Mg2ZnO3 (P-3m1), Na substituting for Mg, 1 in 8
functional: GGA-PBEsol
remark: doubtful: the moment doesn't fit the electron count, so bands are partly filled on this k-mesh
total spin moment per cell: 0.807 Bohr magnetons
largest atomic spin magnetic moment: 0.093 Bohr magnetons

gamma-GaSe (R3m), sheet, 3 layers
functional: PET-OMat-S+D3(BJ) (machine-learned potential)
cleavage energy: 0.29 J/m^2

hcp manganese metal(0001) slab, thickness t = 8.0 Å
functional: PET-OMAD-S (machine-learned potential)
E_surf: 3.09 J/m^2

tantalum digermanide(0001) slab (P6₂22), thickness t = 13.6 Å
functional: GGA-PBE
mean nearest-neighbour distance: 2.627 Å
film thickness measured between the outermost atomic centers: 11.82 Å
minimum nearest-neighbour distance: 2.570 Å

HfWO₄ (hafnium tungsten oxide) (Pmn2₁), (100) facet, thickness t = 9.1 Å
functional: r²SCAN
ionization energy: 2.72 eV

Cd2SeTe (P3m1)
functional: Stillinger-Weber (force field)
shear modulus (VRH average): 24.31 GPa
Hill Young's modulus E_H: 62.29 GPa
elastic tensor component C11: 80.80 GPa
elastic tensor component C12: 32.26 GPa
elastic tensor component C13: 28.70 GPa
elastic tensor component C33: 86.11 GPa

Fe5Co (Cmmm), (010) surface, 8.0 Å film
functional: MACE-MPA-0 (machine-learned potential)
E_surf: 2.41 J/m^2

CsKMnH6 (F-43m), (110) surface, 6.0 Å film
functional: GGA-PBE
remark: doubtful: it includes the strain energy of another functional's geometry
E_surf: 0.14 J/m^2

Cd₆S₃TeSe₂ (P31m)
functional: DFT-LDA
remark: doubtful: it includes the strain energy of another functional's geometry
formation energy referenced to the P3m1 phases of Cd₂SSe and Cd₂STe: -0.856 meV atom⁻¹

BaCP2 (R-3m), (10-10) surface, 9.0 Å film
functional: DFT-LDA
ionization energy: 4.67 eV

AlGaNAs (P3m1), substitutional cadmium impurity at the aluminum site (CdAl), -1% biaxial strain in the (0001) plane (indexed on the ordered cell), 1 in 9
functional: GGA-PBEsol
a-axis length: 3.525 Å
c-axis lattice parameter: 6.094 Å
average distance from the impurity site to its closest neighbour: 2.162 Å
atomic volume change ΔΩ/Ω_0: 1.396 %

BaSrAu10 (P6/mmm)
functional: PET-OMat-S (machine-learned potential)
volume: 22.4 A^3/atom

Pt₅S₅Se₃Te₂ (Cm)
functional: DFT-LDA
remark: doubtful: it includes the strain energy of another functional's geometry
formation energy: -0.41 eV per atom

Mn2CoAu (P4/mmm), (110) surface, 8.4 Å film
functional: GGA-PBEsol
remark: not the ground state
work function φ: 4.68 eV

Sr₂AgAuBi₂ intermetallic (P-6m2), (11-20) facet, thickness t = 9.8 Å
functional: PBE+D3(BJ)
remark: doubtful: it includes the strain energy of another functional's geometry
E_surf: 0.85 J/m^2

chalcopyrite AgInSe2 (I-42d)
functional: GGA-PBE
elastic tensor component C44: 19.76 GPa
polycrystalline Poisson's ratio ν (Hill average): 0.358
v_L (polycrystal): 3.408 km s⁻¹
polycrystalline transverse sound velocity: 1.603 km s⁻¹
θ_D from the mean sound velocity: 174.9 K
lab value: longitudinal speed of sound = 3.3 km/s (by ultrasonic resonance interference, on a polycrystal), transverse speed of sound = 1.51 km/s (by ultrasonic resonance interference, on a polycrystal), Debye temperature = 138 K (chalcopyrite, single crystal)